{"formula": "Mg₂C₃", "sg": "C2/m, #12", "case": "(010) facet, 9.3 Å slab", "xc": "LDA", "CBM depth below vacuum [eV]": 2.85}
{"formula": "TiSnPtSe₆", "sg": "P312, #149", "xc": "rev-vdW-DF2", "formation energy from the elements [eV per atom]": -0.55}
{"formula": "BaCaGeS₄", "sg": "P2₁/m, #11", "case": "neutral vacancy on the Ca sublattice (V_Ca), 56 atoms per supercell, pure elements as reference", "xc": "r²SCAN+SOC", "remark": "doubtful: it includes the strain energy of another functional's geometry", "defect formation enthalpy ΔH_f [eV]": 7.45}
{"formula": "SrMg3SnN4", "sg": "Cm", "case": "(010) surface, 3.4 Å film", "xc": "WC", "CBM depth below vacuum [eV]": 2.56}
{"formula": "MoPt₄", "sg": "I4/m, #87", "case": "(100) facet, 9.3 Å slab", "xc": "r²SCAN+SOC", "remark": "doubtful: it includes the strain energy of another functional's geometry", "specific surface energy [J m⁻²]": 2.68}
{"formula": "Cu₂VSeS₃", "sg": "Cm, #8", "xc": "r²SCAN+D3(BJ)", "mean nearest-neighbour (NN) distance of sulfur for a coordination number of 3 [angstrom]": 2.225, "mean nearest-neighbour (NN) distance of selenium for a coordination number of 3 [angstrom]": 2.363}
{"formula": "Ca3Bi2Sb", "sg": "P-31m", "case": "neutral Bi vacancy, 36-atom cell, from the pure elements", "xc": "PBEsol", "remark": "doubtful", "defect formation enthalpy ΔH_f [eV]": 0.91}
{"formula": "TiTcPtAl", "sg": "F4̄3m, #216", "case": "neutral Ti-on-Al antisite defect (Ti_Al), 32 atoms per supercell, pure elements as reference", "xc": "HSE06", "remark": "doubtful: it includes the strain energy of another functional's geometry", "defect formation enthalpy ΔH_f [eV]": 0.94}
{"formula": "Cd₈TeSe₄S₃", "sg": "P3m1, #156", "xc": "r²SCAN", "ρ [g/cm³]": 5.280, "avg. NN distance r_NN [angstrom]": 2.604, "length of lattice vector a [angstrom]": 8.622, "length of lattice vector c [angstrom]": 7.030, "mean nearest-neighbour (NN) distance of sulfur for a coordination number of 4 [angstrom]": 2.571, "mean nearest-neighbour (NN) distance of tellurium for a coordination number of 4 [angstrom]": 2.801}
{"formula": "MgTl₂SiTe₄", "sg": "I4̄2m, #121", "xc": "TM", "CBM effective mass [m_0]": 0.40}
{"formula": "L12 Ni3Fe", "sg": "Pm-3m", "case": "Ta substituting for Fe, 1 in 8", "xc": "HSE06", "remark": "doubtful: the cells may be in different spin or electronic states, so their differences needn't come from the stated change", "density of states N(E) averaged over approximately E_F ± 0.4 eV [states/eV per atom]": 0.200, "spin polarization near the Fermi level [%]": -2.19, "total magnetization of the cell [μB]": 37.95}
{"formula": "TaRh₃", "case": "(111) slab, roughly 11 angstroms thick", "xc": "WC", "density of states N(E) averaged over approximately E_F ± 0.2 eV [states/eV per atom]": 0.821}
{"formula": "ScNbO₄", "sg": "C2/m, #12", "xc": "LDA", "theoretical energy gap [eV]": 3.24, "experimental value": "ScNbO4 (monoclinic wolframite-type, P2/c): band gap 4.8 eV (powder, UV-vis diffuse reflectance)"}
{"formula": "Sc₂MnGe₂", "sg": "P4/mbm, #127", "xc": "r²SCAN", "remark": "not the ground state", "net spin moment [μ_B/atom]": 0.74}
{"formula": "Au₅Cu", "sg": "P4/mmm, #123", "case": "(110) facet, 8.1 Å slab", "xc": "HISS", "theoretical energy gap [eV]": 0.00}
{"formula": "Cd₂ZnS₂Se", "sg": "R3, #146", "case": "neutral vacancy on the S sublattice (V_S) (next to 2 Cd and 2 Zn), 48 atoms per supercell, pure elements as reference", "xc": "MACE-MPA-0 (machine-learned potential)", "defect formation enthalpy ΔH_f [eV]": 2.51}
{"formula": "CdHgZn3Te5", "sg": "Cm", "case": "neutral Hg interstitial, 30-atom cell, from the pure elements", "xc": "HSE06", "defect formation enthalpy ΔH_f [eV]": 1.92}
{"formula": "SrNbO₃", "sg": "R3̄c, #167", "case": "neutral vacancy on the Nb sublattice (V_Nb), 40 atoms per supercell, pure elements as reference", "xc": "HSE06", "remark": "doubtful: it includes the strain energy of another functional's geometry", "defect formation enthalpy ΔH_f [eV]": 0.76}
{"formula": "Hf₅In", "sg": "P4/mmm, #123", "case": "(110) facet, 8.8 Å slab", "xc": "r²SCAN+SOC", "remark": "doubtful: it includes the strain energy of another functional's geometry", "specific surface energy [J m⁻²]": 1.71}
{"formula": "Cu3Au-type Pt₃In", "case": "Rh replacing In (Rh_In), sublattice concentration 1/8", "xc": "LAK", "remark": "doubtful: it includes the strain energy of another functional's geometry", "energy of substitution [eV]": 2.22}
{"formula": "TiTa₂Nb₂", "sg": "C2/m, #12", "case": "(110) facet, 13.0 Å slab", "xc": "r²SCAN+SOC", "specific surface energy [J m⁻²]": 2.55}
{"formula": "InAu₇Ge₂", "sg": "I4/mmm, #139", "xc": "PBEsol", "density of states N(E) averaged over approximately E_F ± 0.2 eV [states/eV per atom]": 0.356, "isotropic shear modulus μ (Hill approximation) [GPa]": 11.45, "Young's modulus E in the Hill approximation [GPa]": 33.27, "elastic modulus C11 [GPa]": 139.8, "elastic modulus C12 [GPa]": 95.59, "elastic modulus C13 [GPa]": 121.9}
{"formula": "AuAg", "sg": "P6̄m2, #187", "case": "(112̄0) facet, 4.3 Å slab", "xc": "r²SCAN", "specific surface energy [J m⁻²]": 1.05}
{"formula": "W7Mo5", "sg": "C2/m", "case": "(100) surface, 20.0 Å film", "xc": "PBEsol", "specific surface energy [J m⁻²]": 3.39}
{"formula": "ZrTiMoCu", "sg": "F4̄3m, #216", "case": "Ta replacing Ti (Ta_Ti), sublattice concentration 1/8", "xc": "M06-SX", "density of states N(E) averaged over approximately E_F ± 0.4 eV [states/eV per atom]": 0.535}
{"formula": "SnGePbSi₅", "sg": "Cm, #8", "case": "neutral vacancy on the Sn sublattice (V_Sn), 32 atoms per supercell", "xc": "TPSS", "density of states N(E) averaged over approximately E_F ± 0.4 eV [states/eV per atom]": 0.256}
{"formula": "BaZn₂AlGe", "sg": "I4mm, #107", "case": "(100) facet, 8.9 Å slab", "xc": "HISS+SOC", "remark": "doubtful: it includes the strain energy of another functional's geometry", "specific surface energy [J m⁻²]": 0.84}
{"formula": "CoPtNi2", "sg": "I-4m2", "case": "neutral N interstitial, 32-atom cell", "xc": "OFR2", "remark": "doubtful", "total magnetization of the cell [μB]": 25.85}
{"formula": "Nb6CuAsP", "sg": "P-6", "xc": "LDA (VWN)", "density of states N(E) averaged over approximately E_F ± 0.4 eV [states/eV per atom]": 0.781}
{"formula": "SrRuSi₂", "case": "(010) slab, approximately 8 Å thick, indexed in the ordered unit cell, with Os on the outermost Ru sites", "xc": "PBEsol", "avg. NN distance r_NN [angstrom]": 2.548, "thickness between the outermost atoms [angstrom]": 6.522, "substituent–host nearest-neighbor distance in the film [angstrom]": 2.306}
{"formula": "Sn3Ge4", "sg": "R-3m", "xc": "N12", "density of states N(E) averaged over approximately E_F ± 0.4 eV [states/eV per atom]": 0.070}
{"formula": "Sr₃RuC₄", "sg": "C2/m, #12", "case": "(010) facet, 5.6 Å slab", "xc": "PBEsol", "specific surface energy [J m⁻²]": 1.15}